First-principles data

formula & space group & system & method & remark & result & experiment \\
\hline
Sn2CGe & Pmn21 & point defect B_C, site fraction 1/8 & PBEsol & - & lattice parameter a 3.840 Å; cell length b 8.001 Å; lattice constant c 5.584 Å; mean distance between the dopant and its 4 nearest neighbours 2.264 Å; volume change per atom 0.280 % & - \\
GeSi3C3Sn & P3m1 & neutral C-on-Si antisite (site 1 of 3), 32-atom cell & PBEsol & - & mean outward displacement of first-shell atoms from the defect site -0.117 Å; max. displacement of host atoms 0.985 Å & - \\
ZrSiC2 & P63mc & (10-10) surface, 14.2-Å-thick slab & PBEsol & - & average distance from each atom to its closest neighbor 1.942 Å; film thickness t from the outermost nuclear positions 13.95 Å; minimum atomic pair distance r_min 1.789 Å & - \\
SnGa4Se7 & Pc & - & PBEsol & - & lattice parameter a 7.565 Å; cell length b 6.665 Å; lattice constant c 13.02 Å & a = 7.577, b = 6.666, c = 13.023 Å (293 K, X-ray diffraction, on the paper's own axes) \\
Ti2SiGe & P21/m & - & PET-MAD-S 1.6 (machine-learned potential) & - & enthalpy of formation -0.71 eV/atom & - \\
Ta6SnPb & Pm-3 & - & PBEsol & - & calculated density 15.86 g/cm3; average distance from each atom to its closest neighbor 2.703 Å; lattice parameter a 5.287 Å; average nearest-neighbor distance around Sn (CN = 12) 2.950 Å; average nearest-neighbor distance around Pb (CN = 12) 2.961 Å & - \\
BiTaN2S & P-6m2 & point defect Pb_Bi, 16.7% Pb substitution & LAK & - & N(E) within ~0.4 eV of EF 0.150 states/eV per atom & - \\
Sn2S3Se & C2/m & freestanding sheet, 1 layer thick & HSE06@PBE & - & ionization potential 6.69 eV & - \\
bcc elemental tantalum & - & (111) surface, 6.7-Å-thick slab & PBE & - & electron work function 3.78 eV & work function 4 eV (bcc, single crystal, (111) face, thermionic emission) \\
fluorite-type Al2Cu & - & - & PBEsol & - & N(E) within ~0.4 eV of EF 0.287 states/eV per atom & - \\
fcc titanium & - & neutral point defect V_Ti, 27-atom host supercell, chemical potentials taken from the elemental phases & PBEsol & - & E_form 2.05 eV & Ti (P63/mmc): vacancy formation energy 1.27 eV \\
BAlP2 & P3m1 & point defect Mg_Al, site fraction 1/9 & PBE & - & substitution energy E_sub 0.95 eV & - \\
Al3As2Sb & I-4m2 & point defect Ge_Al (next to 4 As), site fraction 1/15 & PBE & doubtful: the moment doesn't fit the electron count, so bands are partly filled on this k-mesh & calculated largest energy gap near the Fermi level 0.820 eV; calculated HOMO-LUMO gap 0.000 eV & - \\
Hg3Mg3Se5S & P31m & - & LDA & doubtful: it includes the strain energy of another functional's geometry & enthalpy of formation -0.69 eV/atom & - \\
Ga2SeS & P3m1 & freestanding sheet, 1 layer thick & r²SCAN+D3(BJ) & - & directionally averaged hole effective mass (harmonic mean) 2.910 mₑ & - \\
Pd4TeSe3S4 & P1 & - & PBEsol & - & average nearest-neighbor distance around Te (CN = 3) 2.517 Å & - \\
Sc2O3 & P-3m1 & (11-20) surface, 10.1 Å film & HSE06 & - & CBM depth below vacuum 1.35 eV & - \\
ZrReSi & P-62m & (10-10) surface, 12.0 Å film & PBEsol & - & electron work function 4.07 eV & - \\
NaAg3Ge2S6 & P1 & - & rSCAN & - & calculated energy gap 1.32 eV & - \\
hexagonal La2O2S & P-3m1 & (11-20) surface, 8.0 Å film & HSE06@PBE & - & ionization potential 4.89 eV & - \\
GaAlN2 & - & (100)-oriented film, t_film ≈ 10 Å, surface ∥ parent {11-20}_hex, In replacing the outermost Al & PBE & - & ionization potential 5.45 eV & - \\
orthorhombic arsenic & - & freestanding sheet, 5 monolayers & rev-vdW-DF2 & - & cleaving energy 0.54 J/m^2 & - \\
tantalum digermanide & - & (0001)-oriented film, around 9 Å in thickness & PBEsol & - & lattice parameter a 4.944 Å; cell length b 8.563 Å; average distance from each atom to its closest neighbor 2.613 Å; vertical height h between the lowest and highest atoms 7.097 Å & - \\
Ni2Au3Al3 & P4mm & (110) surface, 9.2 Å film & r2SCAN & - & surface energy γ 0.95 J/m^2 & - \\